Calculated properties

crystal & symmetry & case & functional & remark & result & measured \\
\hline
NbTi$_{3}$C$_{4}$ & R$\bar{3}$m & -1% biaxial strain parallel to (0001) & MACE-MPA-0 (machine-learned potential) & - & volume per atom 10.3 Å³ per atom & - \\
GaAl$_{2}$NP$_{2}$ & P3m1 & - & DFT (PBEsol) & doubtful: the gap is so narrow that the bands may be crossed or inverted & calculated lowest direct band-gap energy E$_{dir}$ 0.032 eV & - \\
HGaO$_{2}$ & Pa$\bar{3}$ & - & MACE-MPA-0 (machine-learned potential) & - & volume per atom 7.7 Å³ per atom & HGaO2 (Pnma): volume 8.21 Å³/atom (303 K, diffraction) \\
CsPbF$_{3}$ & R3c & - & TPSS & - & volume per atom 22.9 Å³ per atom & volume 21.84 Å³/atom (diffraction) \\
HgCd$_{7}$S$_{6}$Te$_{2}$ & P3m1 & biaxially strained by +2% in the (0001) plane, cell otherwise fixed & DFT (PBEsol) & - & E$_{strained}$ − E$_{unstrained}$ 7.063 meV/atom; ⟨σ$_{∥}$⟩ (tension positive) 2.242 GPa & - \\
CoNi$_{3}$Si$_{8}$ & P4/mmm & +2% biaxial strain parallel to (001) & DFT (LDA) & - & calculated band gap 0.00 eV & - \\
HfGeO$_{4}$ & Pmmm & - & DFT (PBEsol) & - & calculated band gap 0.91 eV & - \\
spinel MgTi$_{2}$O$_{4}$ & - & +2% biaxial strain parallel to (001) & DFT (PBEsol) & - & net spin moment 0.04 μB/atom & - \\
Co$_{2}$NiSi$_{6}$ & P$\bar{3}$m1 & - & PW91 & - & near-Fermi-level density of states (DOS, window half-width ≈ 0.2 eV) 0.228 states/eV per atom & - \\
WHfSSe$_{3}$ & P3m1 & at the lattice parameters of WMoSSe$_{3}$ & r2SCAN+D3(BJ) & - & near-Fermi-level density of states (DOS, window half-width ≈ 0.2 eV) 0.182 states/eV per atom & - \\
In$_{2}$GaP$_{2}$Sb & Imm2 & - & PET-OMat-S (machine-learned potential) & - & formation energy -0.21 eV atom⁻¹ & - \\
In$_{2}$AlAs$_{3}$ & P3m1 & - & MACE-MPA-0 (machine-learned potential) & - & formation energy -0.29 eV atom⁻¹ & - \\